Computed values

PBEsol run on IrNi3GeSi3 (Pm), -1.5% biaxial strain in the (001) plane finished: unit cell dimension a = 5.147 Å, cell length b = 3.339 Å, lattice parameter c = 5.897 Å, density = 8.604 g/cc, mean distance to the closest neighbouring atom = 2.309 Å, shortest Ge nearest-neighbour distance = 2.298 Å
PBE run on Hf2ZrTiO8 (No. 35) finished: unit cell dimension a = 6.799 Å, cell length b = 6.821 Å, lattice parameter c = 6.353 Å, density = 7.034 g/cc, mean distance to the closest neighbouring atom = 2.034 Å, shortest Hf nearest-neighbour distance = 2.073 Å
PBE run on SnSiGe2 (No. 160) finished: unit cell dimension a = 4.175 Å, lattice parameter c = 20.54 Å, density = 4.694 g/cc, mean distance to the closest neighbouring atom = 2.491 Å
PBE run on BeAl2O4 (Pnma) finished: unit cell dimension a = 9.500 Å, cell length b = 5.529 Å, lattice parameter c = 4.464 Å, density = 3.597 g/cc, mean distance to the closest neighbouring atom = 1.704 Å [measured: a = 9.404, b = 5.476, c = 4.427 Å (diffraction, on the paper's own axes), density = 3.71 g/cm³ (chrysoberyl, printed as specific gravity)]
PBE+U run on Fe6ZnO8 (Fm-3m) finished: unit cell dimension a = 9.432 Å
PBE run on Tm3FeB5C2 (No. 63) finished: unit cell dimension a = 3.400 Å, cell length b = 15.10 Å, lattice parameter c = 9.414 Å
PBEsol run on LaScO3 (P3m1), at 12 GPa finished: unit cell dimension a = 3.621 Å, lattice parameter c = 5.515 Å, density = 6.149 g/cc, mean distance to the closest neighbouring atom = 2.149 Å, shortest La nearest-neighbour distance = 2.276 Å, largest La–ligand distance in the first coordination shell = 2.593 Å [measured: LaScO3 (perovskite, Pnma) at ambient pressure: density = 5.786 g/cm³ (from unit-cell volume)]
PBE run on MgCo4Ge6 (No. 121) finished: unit cell dimension a = 6.161 Å, lattice parameter c = 8.715 Å
PBEsol run on Ga2AsSb (No. 156) finished: unit cell dimension a = 4.154 Å, lattice parameter c = 6.851 Å, density = 5.453 g/cc, mean distance to the closest neighbouring atom = 2.507 Å
r2SCAN run on In2TeS (No. 69), under uniaxial strain of -0.8% in the [001] direction finished: unit cell dimension a = 6.993 Å, cell length b = 11.78 Å, lattice parameter c = 11.67 Å, density = 5.380 g/cc, mean distance to the closest neighbouring atom = 2.830 Å, shortest S nearest-neighbour distance = 2.504 Å
PBE run on Y3Fe5Ge (No. 74) finished: unit cell dimension a = 6.695 Å, cell length b = 12.90 Å, lattice parameter c = 7.393 Å
PBEsol run on CaCu5 (No. 191), +0.5% isotropic strain within the (11-20) plane finished: unit cell dimension a = 5.022 Å, lattice parameter c = 4.000 Å, density = 6.835 g/cc, mean distance to the closest neighbouring atom = 2.537 Å, shortest Cu nearest-neighbour distance = 2.465 Å, largest Cu–ligand distance in the first coordination shell = 2.511 Å [measured: unstrained CaCu5 (hP6, P6/mmm): a = 5.09 Å]
PBE+U run on KTlCrO3 (No. 63) finished: unit cell dimension a = 5.799 Å, cell length b = 14.43 Å, lattice parameter c = 5.383 Å
PBE+U run on K4CoZn3F12 (No. 65) finished: unit cell dimension a = 8.258 Å, cell length b = 16.52 Å, lattice parameter c = 4.130 Å
PBEsol run on K2Hf2O5 (No. 52), -2.25% isotropic strain within the (001) plane finished: unit cell dimension a = 5.651 Å, cell length b = 10.40 Å, lattice parameter c = 8.866 Å, density = 6.565 g/cc, mean distance to the closest neighbouring atom = 2.127 Å, shortest K nearest-neighbour distance = 2.499 Å
PBE run on CoNiGeSi (No. 4), +1% isotropic strain within the (001) plane finished: unit cell dimension a = 4.625 Å, cell length b = 4.604 Å, lattice parameter c = 4.541 Å, density = 7.499 g/cc, mean distance to the closest neighbouring atom = 2.380 Å, shortest Ge nearest-neighbour distance = 2.393 Å
PBEsol run on CuAu-I ordered InGaAs2 finished: unit cell dimension a = 4.146 Å, lattice parameter c = 5.900 Å, density = 5.476 g/cc, mean distance to the closest neighbouring atom = 2.512 Å
PBEsol run on rock-salt lithium fluoride, external pressure of 6 GPa finished: unit cell dimension a = 3.912 Å, density = 2.877 g/cc, mean distance to the closest neighbouring atom = 1.956 Å, closest interatomic contact involving lithium = 1.956 Å [measured: LiF (Fm-3m) at ambient pressure: a = 4.01 Å; LiF (NaCl type, Fm-3m) at ambient pressure: density = 2.64 g/cm³]
PBEsol run on NiZnSn2 (No. 164), external pressure of 2.5 GPa finished: unit cell dimension a = 4.126 Å, lattice parameter c = 4.935 Å, density = 8.248 g/cc, mean distance to the closest neighbouring atom = 2.534 Å, shortest Ni nearest-neighbour distance = 2.468 Å, largest Ni–ligand distance in the first coordination shell = 2.601 Å
PBEsol run on IrCu7 (P4/mmm) finished: unit cell dimension a = 3.630 Å, lattice parameter c = 7.191 Å, density = 11.17 g/cc, mean distance to the closest neighbouring atom = 2.533 Å, shortest Ir nearest-neighbour distance = 2.567 Å, largest Ir–ligand distance in the first coordination shell = 2.587 Å
rev-vdW-DF2 run on Tl2GeCl3I3 (No. 160), +1.5% isotropic strain within the (0001) plane finished: unit cell dimension a = 7.717 Å, lattice parameter c = 17.39 Å, density = 5.379 g/cc, mean distance to the closest neighbouring atom = 2.735 Å, shortest Ge nearest-neighbour distance = 2.334 Å, largest Ge–ligand distance in the first coordination shell = 2.334 Å
PBE run on alpha-cesium lead bromide finished: unit cell dimension a = 6.010 Å, density = 4.434 g/cc, mean distance to the closest neighbouring atom = 3.254 Å, shortest Cs nearest-neighbour distance = 4.250 Å, largest Cs–ligand distance in the first coordination shell = 4.250 Å [measured: a = 5.874 Å (cubic perovskite); CsPbBr3 (orthorhombic, Pnma): density = 4.86 g/cm³]
PBEsol run on lutetium scandate (No. 160), under uniaxial strain of +1.5% in the [0001] direction finished: unit cell dimension a = 3.461 Å, lattice parameter c = 18.62 Å, density = 6.909 g/cc, mean distance to the closest neighbouring atom = 2.077 Å, shortest O nearest-neighbour distance = 2.005 Å, largest O–ligand distance in the first coordination shell = 2.295 Å
PBEsol run on Cd4HgS5 (No. 156) finished: unit cell dimension a = 4.138 Å, lattice parameter c = 33.66 Å, density = 5.393 g/cc, mean distance to the closest neighbouring atom = 2.529 Å, shortest Hg nearest-neighbour distance = 2.541 Å, largest Hg–ligand distance in the first coordination shell = 2.548 Å [measured: Cd4HgS5 (phase not stated): density = 5.492 g/cm³ (orthorhombic, calculated from X-ray cell)]
PBE run on In3Ag5O4 (No. 12), external pressure of 5 GPa finished: unit cell dimension a = 8.689 Å, cell length b = 6.630 Å, lattice parameter c = 6.930 Å, density = 7.888 g/cc, mean distance to the closest neighbouring atom = 2.197 Å
PBEsol run on AgAuSn (No. 139), under uniaxial strain of +1.5% in the [110] direction finished: unit cell dimension a = 4.131 Å, lattice parameter c = 13.95 Å, density = 11.81 g/cc, mean distance to the closest neighbouring atom = 2.765 Å, shortest Ag nearest-neighbour distance = 2.847 Å, largest Ag–ligand distance in the first coordination shell = 3.087 Å
PBE run on TbNiB4 (No. 139) finished: unit cell dimension a = 7.544 Å, lattice parameter c = 8.526 Å [measured: a = 7.549, c = 8.54 Å (298 K)]
PBE+D3(BJ) run on TaW3S6Te2 (No. 156), under uniaxial strain of +1.5% in the [1-100] direction finished: unit cell dimension a = 3.264 Å, lattice parameter c = 25.21 Å, density = 8.508 g/cc, mean distance to the closest neighbouring atom = 2.480 Å, shortest S nearest-neighbour distance = 2.405 Å, largest S–ligand distance in the first coordination shell = 2.441 Å
PBE run on rhombohedral barium titanate finished: unit cell dimension a = 5.748 Å, lattice parameter c = 7.097 Å, density = 5.720 g/cc, mean distance to the closest neighbouring atom = 2.058 Å, shortest O nearest-neighbour distance = 1.872 Å, largest O–ligand distance in the first coordination shell = 1.872 Å [measured: a = 5.656, c = 6.953 Å (diffraction); BaTiO3 (tetragonal, P4mm): density = 6.02 g/cm³ (calculated from crystal structure)]
PBE run on ScGaAl2N4 (No. 8), +1.6% isotropic strain within the (010) plane finished: unit cell dimension a = 12.05 Å, cell length b = 3.211 Å, lattice parameter c = 5.709 Å, density = 3.836 g/cc, mean distance to the closest neighbouring atom = 1.949 Å, shortest Ga nearest-neighbour distance = 1.960 Å
PBE+D3(BJ) run on InGaS2 (No. 187), +4.5% isotropic strain within the (0001) plane finished: unit cell dimension a = 3.895 Å, lattice parameter c = 15.39 Å, density = 4.086 g/cc, mean distance to the closest neighbouring atom = 2.486 Å, shortest In nearest-neighbour distance = 2.536 Å, largest In–ligand distance in the first coordination shell = 2.797 Å
PBEsol run on Ni2AgCuAl2 (No. 38), +3.6% isotropic strain within the (001) plane finished: unit cell dimension a = 4.169 Å, cell length b = 5.390 Å, lattice parameter c = 8.388 Å, density = 6.039 g/cc, mean distance to the closest neighbouring atom = 2.470 Å, shortest Al nearest-neighbour distance = 2.457 Å